Relaxed structures from a DFT study of Cu on Si's site in Si2CN4 (Aea2)

They can include metastable forms and reference structures, such as a clean host or a free molecule. Learned potentials proposed many of the starting structures, and made any amorphous part.

A periodic cell (C12CuN48Si23, charge -3), relaxed in r2SCAN with forces of up to 0.21 eV/Å left:
84
Lattice="10.9346 0 0 5.4673 -6.963 -7.2743 5.4673 6.963 -7.2743" pbc="T T T"
C 16.389 0.055 -14.35
C 10.653 -0.128 -14.095
N 19.376 -1.201 -11.927
N 13.831 -1.128 -11.89
C 19.138 -0.019 -11.918
C 13.639 0.065 -11.82
N 18.855 1.149 -11.826
N 13.455 1.246 -11.672
Si 7.68 -4.202 -9.743
Si 13.179 -4.1 -9.706
Si 15.947 -2.923 -9.685
Si 10.403 -2.819 -9.722
Si 16.939 2.76 -9.711
Si 11.479 2.868 -9.735
Si 8.714 4.105 -9.683
Si 14.246 4.162 -9.678
N 10.722 -1.157 -9.54
C 16.437 -0.071 -9.474
C 10.928 0.031 -9.527
N 16.527 1.14 -9.475
N 11.122 1.222 -9.461
N 16.342 -1.267 -9.42
N 17.084 -4.001 -9.176
N 11.66 -3.731 -8.961
N 8.91 -3.22 -8.973
N 14.391 -3.165 -8.96
N 12.982 3.223 -8.953
N 7.529 3.085 -8.948
N 15.751 3.745 -8.95
N 10.244 3.784 -8.937
Si 11.509 -4.078 -7.277
Si 8.734 -2.893 -7.278
Si 14.221 -2.73 -7.278
N 13.403 -1.19 -7.332
Si 7.706 2.767 -7.266
Si 13.148 2.837 -7.283
Si 15.953 4.124 -7.269
Si 10.399 4.177 -7.276
Cu 5.871 -4.37 -7.228
C 13.451 0.004 -7.188
N 8.384 -1.215 -7.123
C 8.293 -0.021 -7.073
N 10.764 5.821 -7.054
N 11.08 -5.713 -7.045
N 8.229 1.188 -6.966
N 13.477 1.204 -7.001
N 5.553 5.632 -6.868
N 15.846 -5.938 -6.714
N 14.402 3.77 -6.567
N 7.661 -3.865 -6.504
N 13.03 -3.79 -6.531
N 10.324 -3.08 -6.545
N 15.662 -2.699 -6.481
N 6.168 3.024 -6.545
N 11.639 3.239 -6.533
N 8.872 3.832 -6.543
Si 13.149 -4.161 -4.861
Si 7.657 -4.093 -4.881
Si 6.053 2.787 -4.851
Si 14.259 4.123 -4.899
Si 8.751 4.214 -4.861
Si 10.418 -2.788 -4.848
Si 4.895 -2.718 -4.849
Si 11.49 2.873 -4.843
N 11.063 1.233 -4.677
C 10.948 0.036 -4.631
N 10.826 -1.164 -4.535
N 5.772 1.167 -4.505
C 5.46 0.008 -4.374
N 5.16 -1.141 -4.169
N 13.055 3.151 -4.176
N 11.625 -3.788 -4.108
N 6.159 -3.673 -4.107
N 3.42 -3.244 -4.061
N 8.909 -3.131 -4.078
N 7.553 3.218 -4.113
N 4.824 3.755 -4.123
N 10.269 3.865 -4.144
N 2.785 1.14 -2.359
C 2.774 -0.058 -2.245
C 8.257 0.025 -2.167
N 8.015 1.204 -2.228
N 2.778 -1.263 -2.093
N 8.475 -1.16 -2.067

A periodic cell (C12CuN48Si23, charge -1, atomic moments summing to 1.6 μB), relaxed in r2SCAN with forces of up to 0.10 eV/Å left:
84
Lattice="10.9346 0 0 5.4673 -6.963 -7.2743 5.4673 6.963 -7.2743" pbc="T T T"
C 16.388 0.018 -14.336
C 10.725 -0.064 -14.034
N 13.816 -1.173 -11.924
N 19.367 -1.184 -11.885
C 13.656 0.02 -11.856
C 19.117 -0.004 -11.885
N 18.843 1.166 -11.817
N 13.492 1.208 -11.723
Si 7.7 -4.158 -9.735
Si 13.17 -4.125 -9.709
Si 15.92 -2.853 -9.698
Si 10.424 -2.809 -9.72
Si 11.48 2.844 -9.721
Si 16.938 2.799 -9.719
Si 8.725 4.128 -9.698
Si 14.224 4.154 -9.706
N 10.785 -1.175 -9.477
C 10.947 0.02 -9.496
C 16.416 -0.019 -9.472
N 11.105 1.215 -9.453
N 16.534 1.183 -9.454
N 16.292 -1.215 -9.432
N 17.111 -3.874 -9.08
N 11.65 -3.765 -8.966
N 8.916 -3.179 -8.976
N 14.381 -3.165 -8.962
N 7.523 3.133 -8.961
N 12.993 3.197 -8.96
N 10.254 3.795 -8.959
N 15.732 3.77 -8.962
Si 11.489 -4.127 -7.289
Si 8.737 -2.855 -7.291
Si 14.209 -2.784 -7.284
Si 7.688 2.787 -7.286
Si 13.152 2.839 -7.286
Si 15.912 4.132 -7.291
Si 10.406 4.155 -7.287
Cu 5.919 -4.366 -7.245
N 13.621 -1.191 -7.115
C 8.207 -0.031 -7.051
C 13.588 0.013 -7.09
N 11.071 -5.749 -7.044
N 8.326 -1.229 -7.028
N 8.093 1.171 -7.011
N 13.529 1.217 -7.011
N 5.429 5.724 -7.05
N 10.766 5.785 -7.023
N 14.384 3.798 -6.554
N 5.098 -5.867 -6.452
N 7.637 -3.89 -6.529
N 13.007 -3.806 -6.54
N 10.287 -3.136 -6.549
N 15.704 -2.933 -6.517
N 6.171 3.13 -6.539
N 11.637 3.202 -6.542
N 8.895 3.777 -6.543
Si 13.139 -4.154 -4.861
Si 7.677 -4.136 -4.858
Si 10.411 -2.796 -4.864
Si 6.034 2.812 -4.857
Si 11.492 2.849 -4.86
Si 14.239 4.149 -4.879
Si 8.752 4.167 -4.87
Si 4.922 -2.782 -4.849
N 10.772 -1.166 -4.593
C 10.94 0.027 -4.634
N 5.696 1.19 -4.57
N 11.101 1.221 -4.617
C 5.45 0.011 -4.52
N 5.198 -1.161 -4.395
N 13.032 3.171 -4.152
N 11.626 -3.763 -4.112
N 6.169 -3.731 -4.111
N 3.422 -3.218 -4.085
N 8.904 -3.16 -4.104
N 7.545 3.194 -4.112
N 4.817 3.788 -4.123
N 10.269 3.827 -4.129
N 2.711 1.182 -2.267
C 2.769 -0.02 -2.23
C 8.231 0.012 -2.193
N 8.061 1.205 -2.185
N 2.832 -1.224 -2.14
N 8.395 -1.182 -2.145

A periodic cell (C12CuN48Si23, charge +1), relaxed in r2SCAN with forces of up to 0.24 eV/Å left:
84
Lattice="10.9346 0 0 5.4673 -6.963 -7.2743 5.4673 6.963 -7.2743" pbc="T T T"
C 16.427 -0.035 -14.303
C 21.323 0.024 -14.194
N 13.246 1.098 -12.235
C 13.645 -0.029 -12.018
N 19.264 -1.186 -11.877
C 19.13 0.013 -11.861
N 14.025 -1.149 -11.783
N 19.009 1.21 -11.789
Si 10.558 -2.751 -9.751
Si 14.151 4.049 -9.758
Si 13.17 -4.215 -9.715
Si 7.908 -4.113 -9.719
Si 16.932 2.746 -9.689
Si 11.415 2.849 -9.734
Si 15.927 -2.914 -9.571
Si 8.702 4.184 -9.649
N 11.056 -1.172 -9.476
C 11.006 0.033 -9.537
N 10.959 1.235 -9.537
C 16.473 -0.099 -9.38
N 16.614 1.1 -9.403
N 16.332 -1.3 -9.302
N 11.662 -3.822 -8.968
N 9.02 -3.015 -9.019
N 12.942 3.115 -8.964
N 15.671 3.704 -8.978
N 14.408 -3.322 -8.907
N 7.49 3.194 -8.92
N 10.237 3.818 -8.927
N 17.367 -3.779 -8.796
N 6.504 -4.135 -7.479
Si 8.848 -2.656 -7.373
Si 11.442 -4.19 -7.296
Si 14.127 -2.842 -7.256
Si 13.122 2.759 -7.277
Si 15.812 4.096 -7.318
N 13.588 -1.236 -7.215
Si 7.681 2.895 -7.244
Si 10.447 4.131 -7.24
C 13.585 -0.038 -7.128
N 16.008 5.84 -7.138
N 10.985 -5.792 -7.041
C 8.18 0.07 -6.979
N 13.575 1.166 -7.001
N 10.931 5.724 -6.953
N 8.354 -1.131 -6.943
N 7.997 1.252 -6.946
Cu 15.914 -5.135 -6.755
N 7.523 -3.738 -6.763
N 12.916 -3.832 -6.507
N 10.237 -3.182 -6.547
N 11.62 3.096 -6.492
N 6.17 3.3 -6.524
N 8.925 3.822 -6.478
N 14.333 3.764 -6.535
N 15.54 -3.135 -6.439
Si 7.56 -4.201 -4.939
Si 10.371 -2.885 -4.851
Si 6.028 2.862 -4.863
Si 14.216 4.17 -4.863
Si 13.121 -4.141 -4.825
Si 4.832 -2.75 -4.848
Si 11.524 2.737 -4.804
Si 8.826 4.145 -4.781
N 5.64 1.242 -4.661
C 10.956 -0.077 -4.557
C 5.428 0.054 -4.617
N 10.663 -1.247 -4.546
N 5.214 -1.128 -4.52
N 11.245 1.096 -4.504
N 6.107 -3.735 -4.15
N 8.832 -3.324 -4.173
N 11.581 -3.849 -4.09
N 7.546 3.212 -4.098
N 13.042 3.165 -4.081
N 4.824 3.85 -4.135
N 3.347 -3.128 -4.033
N 10.32 3.687 -3.993
N 8.313 -1.286 -2.286
C 8.168 -0.09 -2.297
N 8.024 1.105 -2.253
N 2.862 -1.148 -2.051
C 2.862 0.054 -2.117
N 2.869 1.266 -2.108

A periodic cell (C12CuN48Si23, charge +1, atomic moments summing to 1.6 μB), relaxed in r2SCAN with forces of up to 0.23 eV/Å left:
84
Lattice="10.9346 0 0 5.4673 -6.963 -7.2743 5.4673 6.963 -7.2743" pbc="T T T"
C 16.43 -0.037 -14.3
C 21.445 0.053 -14.253
N 13.196 1.102 -12.194
C 13.613 -0.02 -11.999
N 19.279 -1.174 -11.873
C 19.174 0.027 -11.898
N 19.109 1.234 -11.889
N 14.005 -1.142 -11.779
Si 14.149 4.05 -9.765
Si 7.877 -4.161 -9.736
Si 13.166 -4.209 -9.709
Si 10.517 -2.768 -9.729
Si 16.932 2.747 -9.691
Si 11.416 2.833 -9.721
Si 15.942 -2.907 -9.574
Si 8.697 4.17 -9.636
C 10.985 0.019 -9.507
N 10.965 1.223 -9.506
N 11.008 -1.186 -9.449
C 16.457 -0.089 -9.38
N 16.603 1.109 -9.411
N 16.312 -1.287 -9.29
N 11.653 -3.824 -8.966
N 8.98 -3.063 -9.007
N 12.946 3.117 -8.96
N 15.674 3.714 -8.978
N 17.329 -3.838 -8.853
N 14.415 -3.32 -8.9
N 7.489 3.173 -8.918
N 10.235 3.809 -8.924
N 6.506 -4.221 -7.535
Si 8.798 -2.701 -7.351
Si 11.426 -4.185 -7.293
Si 14.12 -2.831 -7.264
Si 13.122 2.776 -7.274
Si 15.819 4.085 -7.321
N 13.649 -1.216 -7.176
Si 7.685 2.882 -7.238
Si 10.441 4.131 -7.241
N 16.041 5.863 -7.156
C 13.624 -0.016 -7.106
N 10.998 -5.794 -7.029
N 8.41 -1.118 -6.991
C 8.203 0.072 -6.991
N 13.6 1.187 -6.992
N 10.933 5.722 -6.958
N 7.991 1.253 -6.924
Cu 15.881 -5.032 -6.733
N 7.5 -3.718 -6.712
N 12.91 -3.814 -6.517
N 10.232 -3.179 -6.546
N 11.617 3.098 -6.495
N 6.172 3.31 -6.517
N 8.921 3.826 -6.474
N 14.335 3.794 -6.542
N 15.522 -3.177 -6.413
Si 7.547 -4.178 -4.969
Si 10.367 -2.888 -4.855
Si 6.026 2.871 -4.853
Si 14.216 4.17 -4.859
Si 13.125 -4.122 -4.835
Si 4.843 -2.754 -4.819
Si 11.515 2.739 -4.808
Si 8.82 4.158 -4.778
N 5.639 1.246 -4.667
N 5.215 -1.125 -4.557
C 10.953 -0.079 -4.557
C 5.428 0.059 -4.636
N 10.674 -1.253 -4.537
N 11.231 1.097 -4.511
N 8.83 -3.323 -4.172
N 11.587 -3.86 -4.095
N 6.099 -3.743 -4.131
N 7.544 3.216 -4.091
N 13.042 3.162 -4.101
N 4.816 3.85 -4.125
N 3.342 -3.112 -4.028
N 10.318 3.701 -3.999
N 8.311 -1.283 -2.275
C 8.171 -0.086 -2.288
N 8.038 1.112 -2.235
N 2.895 1.229 -2.163
C 2.864 0.021 -2.126
N 2.839 -1.178 -2.016

A periodic cell (C12CuN48Si23, charge +3, atomic moments summing to 1.5 μB), relaxed in r2SCAN with forces of up to 0.24 eV/Å left:
84
Lattice="10.9346 0 0 5.4673 -6.963 -7.2743 5.4673 6.963 -7.2743" pbc="T T T"
C 16.341 0.065 -14.319
N 18.905 1.25 -11.951
N 13.67 -1.27 -11.861
C 19.157 0.076 -11.906
N 19.437 -1.095 -11.798
Si 13.213 2.578 -11.642
C 13.658 -0.126 -11.525
N 11.595 2.991 -11.346
N 13.63 1.043 -11.167
Si 7.68 -4.146 -9.762
Si 10.377 -2.912 -9.763
Si 13.138 -4.163 -9.712
Si 15.865 -2.81 -9.735
Si 16.897 2.837 -9.745
Si 8.717 4.167 -9.736
Si 14.155 4.184 -9.668
Si 11.4 2.763 -9.63
C 16.47 -0.019 -9.471
N 16.584 1.181 -9.492
N 16.354 -1.228 -9.401
N 11.014 1.068 -9.323
N 17.028 -3.953 -9.073
C 10.72 -0.062 -9.117
N 11.609 -3.789 -8.984
N 8.852 -3.166 -8.981
N 14.338 -3.14 -8.988
N 12.956 3.122 -8.97
N 7.475 3.219 -8.998
N 10.208 3.758 -8.952
N 15.685 3.816 -8.967
N 10.393 -1.261 -8.899
Si 9.255 -2.125 -7.682
Cu 16.242 -4.856 -7.599
C 16.093 -6.766 -7.36
Si 11.416 -4.106 -7.289
Si 14.181 -2.789 -7.303
Si 13.134 2.836 -7.264
Si 7.625 2.926 -7.32
Si 10.393 4.192 -7.288
Si 15.824 4.199 -7.312
N 16.064 5.994 -7.241
N 7.719 -5.545 -7.062
N 10.761 5.829 -7.076
N 10.956 -5.691 -6.953
N 8.135 -1.135 -6.964
N 14.044 -1.135 -7.022
C 13.781 0.046 -7.012
C 8.007 0.088 -7.007
N 7.871 1.271 -6.996
N 13.529 1.223 -6.948
N 12.922 -3.695 -6.555
N 10.214 -3.029 -6.58
N 11.606 3.205 -6.558
N 8.874 3.82 -6.551
N 14.321 3.894 -6.556
N 15.611 -3.437 -6.499
N 6.14 3.33 -6.538
N 7.878 -4.838 -6.207
Si 13.09 -4.077 -4.883
Si 4.97 -2.908 -4.868
Si 10.338 -2.733 -4.873
Si 5.972 2.777 -4.904
Si 11.467 2.868 -4.878
Si 8.693 4.075 -4.869
Si 14.19 4.239 -4.869
C 5.509 -0.078 -4.774
N 5.544 1.133 -4.77
N 5.483 -1.294 -4.749
N 10.569 -1.099 -4.568
C 10.862 0.073 -4.59
N 11.138 1.244 -4.556
N 11.567 -3.71 -4.141
N 3.423 -3.16 -4.132
N 8.846 -3.169 -4.081
N 7.498 3.071 -4.131
N 12.967 3.284 -4.138
N 4.799 3.822 -4.15
N 10.225 3.822 -4.14
N 2.742 1.22 -2.452
C 2.826 0.022 -2.339
N 2.93 -1.166 -2.16
N 8.24 -1.196 -2.118
C 8.149 0.005 -2.132
N 8.069 1.206 -2.056

A periodic cell (C12CuN48Si23, charge -2, atomic moments summing to 0.9 μB), relaxed in r2SCAN with forces of up to 0.22 eV/Å left:
84
Lattice="10.9346 0 0 5.4673 -6.963 -7.2743 5.4673 6.963 -7.2743" pbc="T T T"
C 21.481 -0.078 -14.347
C 16.425 0.029 -14.335
N 19.35 -1.189 -11.881
C 19.155 0.001 -11.891
C 13.659 0.053 -11.854
N 13.926 -1.126 -11.844
N 13.396 1.228 -11.795
N 18.939 1.184 -11.823
Si 7.726 -4.211 -9.752
Si 13.18 -4.12 -9.699
Si 15.97 -2.954 -9.673
Si 10.423 -2.805 -9.706
Si 16.941 2.734 -9.697
Si 11.473 2.866 -9.704
Si 8.701 4.118 -9.653
Si 14.249 4.149 -9.684
N 10.759 -1.159 -9.484
C 16.469 -0.106 -9.451
C 10.944 0.032 -9.492
N 16.553 1.105 -9.458
N 16.383 -1.305 -9.39
N 11.124 1.224 -9.444
N 17.131 -4.029 -9.151
N 8.921 -3.201 -8.971
N 12.988 3.223 -8.952
N 11.667 -3.736 -8.947
N 14.416 -3.216 -8.935
N 7.522 3.087 -8.928
N 15.743 3.714 -8.943
N 10.24 3.795 -8.926
Si 11.496 -4.102 -7.271
Si 8.735 -2.853 -7.287
Si 14.222 -2.764 -7.263
N 13.545 -1.179 -7.257
Si 13.162 2.844 -7.282
Si 15.931 4.146 -7.279
Si 10.42 4.166 -7.263
Cu 5.882 -4.354 -7.222
C 13.556 0.02 -7.156
Si 7.7 2.796 -7.241
N 15.672 -5.893 -7.075
N 8.432 -1.182 -7.104
N 11.103 -5.738 -7.043
C 8.279 0.006 -7.036
N 13.549 1.224 -7.016
N 5.471 5.707 -6.986
N 10.815 5.794 -7.024
N 8.148 1.204 -6.909
N 14.393 3.802 -6.553
N 7.59 -3.775 -6.511
N 13.001 -3.771 -6.513
N 10.288 -3.135 -6.528
N 6.178 3.126 -6.52
N 11.646 3.2 -6.53
N 8.897 3.829 -6.526
N 15.657 -2.863 -6.44
Si 7.642 -4.079 -4.876
Si 14.253 4.148 -4.881
Si 13.152 -4.143 -4.844
Si 10.416 -2.825 -4.839
Si 4.889 -2.72 -4.807
Si 6.051 2.834 -4.84
Si 11.508 2.829 -4.848
Si 8.78 4.201 -4.843
N 11.126 1.185 -4.665
C 10.972 -0.008 -4.629
N 5.734 1.208 -4.557
N 10.816 -1.203 -4.544
C 5.447 0.044 -4.436
N 5.163 -1.114 -4.247
N 13.063 3.148 -4.172
N 11.62 -3.822 -4.095
N 6.148 -3.691 -4.083
N 8.901 -3.165 -4.081
N 7.554 3.242 -4.096
N 4.825 3.797 -4.11
N 10.285 3.802 -4.12
N 3.396 -3.188 -4.039
N 2.863 1.15 -2.341
N 7.964 1.177 -2.261
C 2.817 -0.047 -2.214
C 8.237 0.007 -2.199
N 8.488 -1.172 -2.102
N 2.786 -1.247 -2.04

A periodic cell (C12CuN48Si23, atomic moments summing to 2.4 μB), relaxed in r2SCAN with forces of up to 0.25 eV/Å left:
84
Lattice="10.9346 0 0 5.4673 -6.963 -7.2743 5.4673 6.963 -7.2743" pbc="T T T"
C 16.396 0.011 -14.328
C 10.789 -0.082 -14.178
N 13.827 -1.179 -11.926
N 19.366 -1.175 -11.879
C 13.66 0.013 -11.867
C 19.13 0.007 -11.891
N 18.89 1.185 -11.842
N 13.488 1.201 -11.747
Si 7.717 -4.18 -9.735
Si 13.161 -4.13 -9.704
Si 10.422 -2.807 -9.715
Si 15.891 -2.831 -9.713
Si 11.469 2.839 -9.716
Si 16.937 2.791 -9.72
Si 8.717 4.114 -9.692
Si 14.213 4.156 -9.701
N 10.772 -1.178 -9.453
C 10.941 0.016 -9.482
C 16.437 -0.029 -9.466
N 16.541 1.172 -9.465
N 16.324 -1.228 -9.409
N 11.107 1.21 -9.449
N 17.109 -3.851 -9.076
N 11.641 -3.772 -8.964
N 8.908 -3.186 -8.972
N 14.376 -3.164 -8.958
N 7.515 3.12 -8.952
N 12.98 3.204 -8.96
N 10.247 3.794 -8.957
N 15.725 3.758 -8.966
Cu 5.915 -4.266 -7.252
Si 11.487 -4.14 -7.291
Si 8.749 -2.836 -7.296
Si 14.171 -2.756 -7.294
Si 7.688 2.783 -7.276
Si 13.148 2.853 -7.288
Si 15.897 4.074 -7.297
Si 10.406 4.152 -7.286
N 13.61 -1.167 -7.129
C 13.592 0.038 -7.09
N 5.458 5.687 -7.075
N 11.088 -5.757 -7.031
N 8.313 -1.232 -7.016
C 8.196 -0.033 -7.04
N 8.083 1.167 -7
N 13.554 1.24 -7.001
N 10.765 5.78 -7.017
N 5.186 -5.861 -6.679
N 7.639 -3.876 -6.519
N 13 -3.791 -6.535
N 10.275 -3.158 -6.542
N 15.677 -2.918 -6.503
N 6.164 3.114 -6.529
N 11.634 3.195 -6.543
N 8.892 3.78 -6.544
N 14.375 3.819 -6.542
Si 13.139 -4.14 -4.858
Si 10.413 -2.804 -4.858
Si 11.482 2.838 -4.867
Si 8.744 4.156 -4.872
Si 14.225 4.158 -4.864
Si 7.683 -4.139 -4.831
Si 4.923 -2.766 -4.818
Si 6.027 2.82 -4.842
N 10.777 -1.175 -4.609
C 10.946 0.019 -4.631
N 11.112 1.213 -4.593
C 5.454 0.02 -4.502
N 5.682 1.201 -4.55
N 5.222 -1.156 -4.38
N 6.159 -3.753 -4.117
N 11.623 -3.778 -4.111
N 3.417 -3.197 -4.088
N 8.902 -3.148 -4.1
N 7.539 3.192 -4.105
N 13.014 3.173 -4.136
N 4.805 3.798 -4.119
N 10.263 3.816 -4.128
C 2.749 -0.039 -2.211
C 8.245 0.015 -2.183
N 2.672 1.164 -2.238
N 8.067 1.206 -2.177
N 2.826 -1.24 -2.128
N 8.427 -1.176 -2.127

A periodic cell (C12CuN48Si23, charge +2, atomic moments summing to 0.9 μB), relaxed in r2SCAN with forces of up to 0.26 eV/Å left:
84
Lattice="10.9346 0 0 5.4673 -6.963 -7.2743 5.4673 6.963 -7.2743" pbc="T T T"
C 16.442 -0.048 -14.295
C 21.455 0.055 -14.255
N 13.226 1.084 -12.256
C 13.635 -0.041 -12.03
N 19.204 1.251 -11.965
N 19.269 -1.162 -11.862
C 19.209 0.04 -11.926
N 14.019 -1.158 -11.792
Si 14.156 4.05 -9.762
Si 13.157 -4.225 -9.718
Si 7.905 -4.128 -9.723
Si 10.547 -2.752 -9.744
Si 16.943 2.734 -9.694
Si 11.413 2.838 -9.723
Si 15.897 -2.896 -9.604
Si 8.7 4.18 -9.645
C 11.007 0.024 -9.508
N 10.972 1.226 -9.521
N 11.047 -1.182 -9.434
C 16.49 -0.111 -9.386
N 16.634 1.084 -9.421
N 16.349 -1.314 -9.292
N 11.648 -3.836 -8.973
N 9.001 -3.027 -9.015
N 12.942 3.126 -8.968
N 15.679 3.695 -8.983
N 14.401 -3.316 -8.907
N 7.498 3.174 -8.925
N 10.235 3.816 -8.931
N 17.333 -3.789 -8.781
N 6.447 -4.041 -7.479
Si 8.845 -2.675 -7.366
Si 11.439 -4.202 -7.3
Si 14.107 -2.81 -7.278
Si 13.124 2.788 -7.28
Si 15.821 4.084 -7.327
N 13.657 -1.2 -7.179
Si 7.68 2.87 -7.247
Si 10.444 4.123 -7.243
N 16.047 5.867 -7.163
C 13.633 0.001 -7.113
N 11.023 -5.806 -7.023
C 8.165 0.042 -6.968
N 13.61 1.202 -7.006
N 10.928 5.712 -6.951
N 8.337 -1.161 -6.923
N 7.982 1.225 -6.947
N 7.496 -3.76 -6.758
Cu 15.83 -5.037 -6.679
N 12.914 -3.798 -6.524
N 10.227 -3.209 -6.546
N 11.621 3.091 -6.494
N 6.17 3.298 -6.524
N 8.921 3.803 -6.487
N 14.334 3.804 -6.54
N 15.524 -3.147 -6.423
Si 7.564 -4.217 -4.928
Si 10.382 -2.904 -4.854
Si 6.021 2.873 -4.858
Si 14.211 4.183 -4.859
Si 13.137 -4.122 -4.846
Si 4.85 -2.737 -4.813
Si 11.519 2.722 -4.81
Si 8.815 4.135 -4.797
N 10.691 -1.27 -4.551
N 5.259 -1.127 -4.552
C 10.971 -0.095 -4.559
C 5.442 0.063 -4.625
N 5.627 1.253 -4.648
N 11.253 1.08 -4.502
N 6.103 -3.756 -4.151
N 8.838 -3.336 -4.173
N 11.596 -3.886 -4.101
N 7.54 3.21 -4.097
N 13.033 3.176 -4.077
N 4.817 3.865 -4.133
N 3.344 -3.096 -4.042
N 10.308 3.674 -4.004
N 8.34 -1.282 -2.285
C 8.19 -0.088 -2.292
N 8.056 1.11 -2.234
C 2.832 0.042 -2.097
N 2.813 1.255 -2.083
N 2.851 -1.157 -2.03

A periodic cell (C24CuN96Si47, charge -3), relaxed in r2SCAN:
168
Lattice="0 -13.9259 0 0 0 -14.5487 10.9346 -6.963 -7.2743" pbc="T T T"
C 10.596 -7.101 -21.387
N 10.275 -19.884 -21.289
N 10.154 -16.66 -21.034
Si 7.666 -18.076 -19.403
Si 10.347 -16.645 -19.408
Si 8.781 -9.771 -19.437
N 8.425 -8.147 -19.162
C 8.183 -6.965 -19.169
N 7.89 -5.8 -19.08
C 10.9 -13.911 -18.923
N 10.605 -15.064 -18.741
N 7.554 -10.731 -18.668
N 10.273 -10.158 -18.659
N 8.866 -17.153 -18.602
Si 8.708 -16.769 -16.956
Si 7.715 -11.114 -17
Si 4.949 -9.818 -16.985
Si 10.432 -9.753 -17.001
Si 5.983 -4.165 -16.977
N 8.123 -12.743 -16.768
N 10.79 -8.12 -16.751
C 5.474 -6.989 -16.753
C 8.194 -13.949 -16.736
N 5.363 -8.189 -16.732
N 5.588 -5.788 -16.716
N 8.26 -15.151 -16.641
N 3.451 -10.192 -16.261
N 7.492 -17.749 -16.209
N 10.229 -17.097 -16.204
N 6.201 -10.773 -16.248
N 8.922 -10.132 -16.239
N 4.774 -3.191 -16.224
Si 4.919 -16.739 -14.554
Si 6.041 -11.095 -14.561
Si 3.26 -9.868 -14.565
Si 8.768 -9.779 -14.562
Si 7.651 -18.07 -14.535
Si 10.389 -16.74 -14.54
Cu 0.387 -11.386 -14.488
Si 2.232 -4.214 -14.541
N 2.946 -8.189 -14.39
N 5.315 -15.113 -14.304
N 10.738 -15.098 -14.284
C 5.493 -13.92 -14.323
C 10.924 -13.909 -14.325
N 5.69 -12.731 -14.283
N 8.383 -8.154 -14.299
C 2.825 -6.998 -14.349
C 8.204 -6.962 -14.302
N 2.741 -5.789 -14.249
N 8.024 -5.772 -14.241
N 0.069 -1.331 -14.145
N 6.138 -17.705 -13.798
N 8.868 -17.098 -13.803
N 2.186 -10.839 -13.796
N 7.568 -10.757 -13.814
N 4.858 -10.098 -13.841
N 10.278 -10.121 -13.802
N 0.698 -3.936 -13.815
N 3.409 -3.163 -13.807
Si 2.158 -11.083 -12.18
Si 4.934 -9.781 -12.156
Si 8.731 -16.735 -12.12
Si 7.701 -11.083 -12.128
Si 10.44 -9.772 -12.116
Si 0.561 -4.178 -12.125
Si 5.986 -4.132 -12.12
Si 3.26 -2.764 -12.139
N 2.941 -15.07 -11.869
N 8.317 -15.104 -11.892
C 8.2 -13.906 -11.891
N 5.314 -8.147 -11.861
C 5.458 -6.951 -11.886
C 2.69 -13.885 -11.822
N 8.078 -12.705 -11.839
N 10.847 -8.16 -11.849
N 5.602 -5.753 -11.847
N 2.46 -12.712 -11.688
N 0.268 -5.781 -11.74
N 7.502 -17.7 -11.383
N 10.24 -17.074 -11.41
N 6.18 -10.727 -11.396
N 0.679 -10.632 -11.379
N 3.445 -10.154 -11.377
N 8.913 -10.106 -11.38
N 2.063 -3.744 -11.376
N 4.777 -3.152 -11.382
Si 7.673 -18.057 -9.698
Si 10.454 -16.873 -9.671
Si 4.936 -16.718 -9.709
Si 6.026 -11.076 -9.72
Si 0.53 -11.044 -9.737
Si 3.286 -9.772 -9.725
Si 8.788 -9.771 -9.687
Si 2.219 -4.118 -9.71
N 5.26 -15.079 -9.467
C 0.007 -13.882 -9.505
C 5.467 -13.894 -9.483
N 0.155 -12.688 -9.461
C 8.215 -6.961 -9.459
C 2.765 -6.939 -9.472
N 7.934 -5.793 -9.501
N 10.806 -15.203 -9.432
N 5.666 -12.705 -9.44
N 2.941 -8.13 -9.44
N 8.462 -8.143 -9.389
N 2.595 -5.744 -9.438
N 6.151 -17.671 -8.952
N 8.888 -17.127 -8.962
N 2.045 -10.7 -8.957
N 7.537 -10.726 -8.969
N 10.28 -10.197 -8.95
N 4.806 -10.12 -8.966
N 0.709 -3.752 -8.952
N 3.428 -3.153 -8.944
Si 8.72 -16.665 -7.284
N 7.917 -15.118 -7.338
Si 2.204 -11.063 -7.289
Si 7.703 -11.109 -7.293
Si 4.968 -9.755 -7.298
Si 10.479 -9.801 -7.26
Si 0.552 -4.126 -7.282
Si 6.009 -4.104 -7.273
Si 3.273 -2.791 -7.271
C 7.991 -13.927 -7.193
C 2.73 -13.896 -7.056
C 5.464 -6.928 -7.064
N 2.876 -15.094 -7.011
N 2.583 -12.701 -7.048
N 8.046 -12.727 -7.001
N 5.346 -8.129 -7.031
N 0.174 -5.753 -7.033
N 5.569 -5.728 -7.041
N 3.452 -10.114 -6.563
N 7.511 -17.705 -6.52
N 0.695 -10.716 -6.529
N 6.182 -10.723 -6.548
N 8.919 -10.156 -6.549
N 2.063 -3.771 -6.528
N 4.782 -3.139 -6.518
Si 6.045 -11.091 -4.875
Si 3.307 -9.794 -4.877
Si 2.212 -4.149 -4.853
Si 4.932 -16.731 -4.834
Si 0.551 -11.074 -4.833
N 0.163 -12.726 -4.677
C 0.037 -13.919 -4.644
C 5.482 -13.913 -4.619
N 5.68 -12.725 -4.633
N 2.949 -8.157 -4.606
C 2.778 -6.967 -4.638
N 2.613 -5.771 -4.62
N 5.28 -15.1 -4.548
N 2.115 -10.779 -4.18
N 6.139 -17.701 -4.095
N 4.826 -10.138 -4.128
N 0.695 -3.82 -4.105
N 3.416 -3.178 -4.097
Si 2.203 -11.163 -2.465
N 2.789 -12.776 -2.368
Si 0.539 -4.225 -2.423
Si 3.243 -2.844 -2.409
C 2.802 -13.969 -2.251
C 0.02 -7.051 -2.198
N 0.162 -5.844 -2.201
N 2.842 -15.174 -2.1
N 0.679 -10.96 -1.896
N 2.065 -3.872 -1.681
